Crystal	Symmetry	Case	experiment	Functional	Remark	Result
HfCoNiSi2	I-4m2	+0.5% uniaxial strain along [110]	-	PBEsol	-	density of electronic states g(E) within roughly 0.2 eV on either side of the Fermi level 0.673 states/eV per atom; spin polarisation in the vicinity of the Fermi level 4.09 %; maximum spin magnetic moment on a single atom 0.345 Bohr magnetons; total energy per atom referenced to zero strain 0.097 meV atom⁻¹; uniaxial stress (tension positive) 1.020 GPa
BaCaHf2O6	I-42m	-	-	MACE-MPA-0+D3(BJ) (machine-learned potential)	-	V/N 14 A^3/atom
B3As2Sb	Cc	-	-	PBE	-	density ρ 5.481 g/cc; ⟨dNN⟩ 2.112 Å; unit-cell edge length a 6.087 Å; cell parameter along the b axis 10.55 Å; cell length c 6.079 Å; conventional-cell β 109.3 deg
B2 TiCu	-	-	TiCu (P4/nmm): formation enthalpy -19.2 kJ/mol (powder, high-temperature calorimetry)	PBE	doubtful: it includes the strain energy of another functional's geometry	E_form 0.0 eV/atom
Li2BiNbO6	R-3	-	-	PBEsol	-	hole eff. mass (directional harmonic avg.) 2.154 m0
Si7C	C2/m	+2.25% biaxial strain in the (001) plane, other dimensions held	-	WC	-	density of electronic states g(E) within roughly 0.4 eV on either side of the Fermi level 0.085 states/eV per atom
HfZrO4	P21	-0.8% biaxial strain in the (100) plane	-	PET-OMAD-S (machine-learned potential)	-	V/N 11 A^3/atom
MoSTe	-	free-standing 2D crystal, +1% uniaxial strain along a shortest lattice vector	-	PET-MAD-S 1.6 (machine-learned potential)	-	total energy per atom referenced to zero strain 1.045 meV atom⁻¹; uniaxial stress (tension positive) 0.975 N/m
CsCrP2Se7	C2	at 2 GPa	-	r2SCAN	-	maximum spin magnetic moment on a single atom 2.797 Bohr magnetons
stannite Cu2MnSnS4	I-42m	+1.5% biaxial strain in the (001) plane	-	MACE-MPA-0 (machine-learned potential)	-	V/N 21 A^3/atom
AuCu3-type YIn3	Pm-3m	-	-	PET-OMat-S (machine-learned potential)	without LO-TO splitting	highest optical phonon frequency at Γ 153 cm⁻¹
WCrSe4	P-6m2	-	-	LDA	doubtful: it includes the strain energy of another functional's geometry	E_form -0.5 eV/atom